Calculated properties

With r2SCAN+D3(BJ), we obtain for the neutral S vacancy (site 6 of 7) in Mo2Nb2S7Se in Pm (24-atom cell) an electronic DOS in a window of about ±0.4 eV centered on the Fermi energy of 0.443 states/eV per atom. With HSE06, we obtain for a neutral C vacancy (site 2 of 2) in Ti5C4O in R-3m (40-atom cell) an electronic DOS in a window of about ±0.4 eV centered on the Fermi energy of 0.245 states/eV per atom. Calculations on Al on the Sn site in Sn2In2AgAu7 in C2/m (1 in 4) with HSE12 (remark: doubtful) yield an electronic DOS in a window of about ±0.4 eV centered on the Fermi energy of 0.303 states/eV per atom. Calculations on Te substituting for S (6-fold site) in Ca3Sc3ZnS8 in R-3m (1 in 16) with MVS yield an electronic DOS in a window of about ±0.4 eV centered on the Fermi energy of 0.229 states/eV per atom. With r2SCAN-L, we obtain for a neutral Hf-on-Rh antisite defect in In3Rh2Hf3 in P31m (48-atom cell) an electronic DOS in a window of about ±0.4 eV centered on the Fermi energy of 0.528 states/eV per atom. Calculations on tetragonal Heusler CoRh2Sb with r2SCAN+rVV10 yield an electronic DOS in a window of about ±0.4 eV centered on the Fermi energy of 0.358 states/eV per atom, a spin polarization ratio near the Fermi energy of -5.62 % and a max. atomic spin moment ms of 1.979 μ_B. As measured, it has an ordered moment of 2.24 μB (tetragonal D022 Heusler, single crystal, for Co, 10 K, single-crystal neutron diffraction). With optB86b-vdW, we obtain for Hf substituting for Zr in Zr2PbO2 in I4/mmm (10% Hf) an electronic DOS in a window of about ±0.4 eV centered on the Fermi energy of 0.461 states/eV per atom. With HSEsol, we obtain for In6Rh7PtSc2 in Pm (remark: doubtful: the cells may differ in a second way, such as a distortion that only some of them made, so their differences needn't come from the stated change) an electronic DOS in a window of about ±0.4 eV centered on the Fermi energy of 0.248 states/eV per atom. Calculations on InPd9Mg2 in P4/mmm with rMS-RPBEl yield an electronic DOS in a window of about ±0.4 eV centered on the Fermi energy of 0.836 states/eV per atom. With r2SCAN, we obtain for Cu on the Co site (site 3 of 4) in FeCo in P4mm (1 in 16) an electronic DOS in a window of about ±0.4 eV centered on the Fermi energy of 0.471 states/eV per atom, a spin polarization ratio near the Fermi energy of -45.26 %, a total magnetization of the cell of 72.59 μ_B and a max. atomic spin moment ms of 2.952 μ_B. With vdW-DF-C09, we obtain for S substituting for O in La5B2N4O2 in P-1 (1 in 4) an electronic DOS in a window of about ±0.4 eV centered on the Fermi energy of 0.250 states/eV per atom. Calculations on Au on the Cu site (site 4 of 4) in AlCu11 in P-62m (1 in 33) with r2SCAN+SOC (remark: doubtful) yield an electronic DOS in a window of about ±0.4 eV centered on the Fermi energy of 0.265 states/eV per atom.